Compound & Space group & System & Method & Remark & Result & experimental value \\
\hline
monoclinic ordered Sb$_{2}$S$_{1.5}$Se$_{0.5}$Te & Pm, no. 6 & two-dimensional structure, 3 layers thick & PBE+D3(BJ) & doubtful & VBM depth below vacuum 4.66 eV & - \\
monoclinic ordered Sn$_{0.2}$Ge$_{0.8}$Se$_{0.4}$Te$_{0.6}$ & Cm, no. 8 & - & DFT (PBE) & - & computed largest gap near E$_{F}$ 0.203 eV; computed energy separation between the highest filled and lowest empty states 0.203 eV & - \\
CoAgAl2 & P4mm & (110) surface, 9.0 Å film & DFT (PBE) & - & workfunction 4.47 eV & - \\
rhombohedral ordered AlAs$_{0.5}$Sb$_{0.5}$ & R3m, no. 160 & (11$\bar{2}$0) surface plane, film 10.5 angstroms in thickness & PBE0@PBE & - & computed direct gap E$_{g}$,dir 2.296 eV & - \\
monoclinic ordered Ti$_{0.5}$Zr$_{0.5}$SnS$_{4}$ & C2/m, no. 12 & - & DFT (PBEsol) & - & mean atomic volume 22.2 Å³ per atom & - \\
rhombohedral ordered Ga$_{1.5}$Al$_{0.5}$O$_{3}$ & R3, no. 146 & - & HSE06@PBE & - & computed largest gap near E$_{F}$ 4.660 eV; computed energy separation between the highest filled and lowest empty states 4.660 eV & Ga1.5Al0.5O3 (alloy, monoclinic beta, C2/m): band gap 5.15 eV (film, XPS energy loss onset) \\
WC-type niobium nitride & - & - & DFT (PBE) & - & DOS within ~0.2 eV of E$_{F}$ 0.115 states/eV per atom & - \\
rhombohedral PbSnBr$_{2}$I$_{2}$ & R3m, no. 160 & neutral Br$_{\mathrm{I}}$ (next to 3 Sn), supercell size: 24 atoms & PBE+D3(BJ) & - & mean outward NN displacement Δr around the defect -0.041 Å; largest atomic shift in the host crystal 0.056 Å & - \\
triclinic Ga$_{7}$P$_{4}$As$_{2}$Sb & P1, no. 1 & neutral Cu$_{\mathrm{i}}$, supercell size: 28 atoms & DFT (PBEsol) & - & largest atomic shift in the host crystal 0.136 Å & - \\
tetragonal YNi$_{2}$Ge$_{2}$ & I4/mmm, no. 139 & (1 0 0) surface plane, film 6.1 angstroms in thickness & DFT (PBE) & - & E$_{surf}$ 1.50 J m-2 & - \\
tetragonal ordered HfSn$_{0.5}$Ge$_{0.5}$O$_{4}$ & I$\bar{4}$m2, no. 119 & - & DFT (PBEsol) & - & mean atomic volume 12.2 Å³ per atom & - \\
HfZr3O8 & P-4m2 & Ta substituting for Zr (site 2 of 2), 8.33% Ta & DFT (PBE) & - & unit-cell parameter a 3.613 Å; lattice parameter c 10.51 Å; ⟨d$_{NN}$⟩ (dopant site, 4-fold coordination) 1.993 Å; lattice volume change on a per-atom basis -0.264 % & - \\
Ag2ClBr & R-3m & (11-20) surface, 7.9 Å film & HSE06@PBE & - & electron affinity χ 4.27 eV & - \\
rock-salt zinc oxide & - & - & PBEsol+D3(BJ) & - & highest Γ-point phonon frequency of the simulation cell 474.5 cm⁻¹ & - \\
Sr2TiSnO6 & Fm-3m & - & RPBE & doubtful: it includes the strain energy of another functional's geometry & heat of formation -2.50 eV per atom & - \\
YSc2N3 & Cmcm & (001) surface, 11.7 Å film & DFT (PBEsol) & doubtful: the gap is so narrow that the bands may be crossed or inverted & computed band gap 0.12 eV & - \\